PBEsol run on InGaP2 in Pmn2_1, orthorhombic finished: highest zone-centre vibration of the computed cell = 363.6 cm⁻¹
PBE run on hexagonal InN, (10-10) surface plane, 9.3 Å thick layer finished: surface energy = 1.18 J/m2
PBEsol run on antifluorite K2OsBr6, Cl_Br defect, 1/24 substitution finished: lattice constant a = 10.19 Å, mean distance from the doped site to its nearest neighbour = 2.334 Å, change in volume per atom = -0.482 %
HSEsol run on InTe in P6_3/mmc, hexagonal, P_Te defect, 1/16 substitution (remark: doubtful) finished: net spin moment of the cell = 0.500 μB, largest spin moment on one atom = 0.114 μB
PBE run on Sb2AsPO10 in C2, monoclinic, Mo_Sb defect, 1/4 substitution finished: substitution energy = -1.90 eV
HSE06@PBE run on GaAlO3 in R3c, (11-20) surface, 9.9 Å film finished: computed band gap = 3.79 eV; vs lab value: GaAlO3 (alloy, R-3c): band gap 6.45 eV (film, XPS energy-loss onset)
r2SCAN run on rock-salt HfC in Fm-3m, neutral Hf vacancy, 32-atom cell finished: density of states within about 0.4 eV of the Fermi level = 0.233 states/eV per atom
PBEsol run on MoCrSi2 in P21, (001) surface, 4.7 Å film finished: spin polarisation near the Fermi level = 7.21 %
vdW-DF run on Ir2ZnB2 in I4/mmm, tetragonal, (101) surface plane, 8.7 Å thick layer finished: work function = 4.08 eV
LDA run on 1T-TiSe2, 2D slab, layer number N = 1 finished: cleavage energy = 0.30 J/m2
PBE run on Li2TaNbO6 in R3, rhombohedral, As_O defect (site 1 of 2), 1/24 substitution finished: substitution energy = 6.33 eV
PBEsol run on TiSnS4 in Imma, orthorhombic, (110) surface plane, 12.5 Å thick layer finished: ionization energy = 6.01 eV
PBE run on double perovskite Ba2ZnMoO6, (110) surface plane, 5.8 Å thick layer finished: computed band gap = 2.11 eV
r2SCAN run on RuCo3Ni2 in Pmmm, orthorhombic, (110) surface plane, 6.1 Å thick layer finished: density of states within about 0.2 eV of the Fermi level = 0.990 states/eV per atom, spin polarisation near the Fermi level = -43.54 %, largest spin moment on one atom = 1.971 μB
r2SCAN run on LiIO3 in P63 finished: mean electron effective mass = 0.90 m_e
PBEsol run on TiV3O8 in C2/m, monoclinic finished: density of states within about 0.4 eV of the Fermi level = 0.504 states/eV per atom, spin polarisation near the Fermi level = 78.74 %, largest spin moment on one atom = 0.769 μB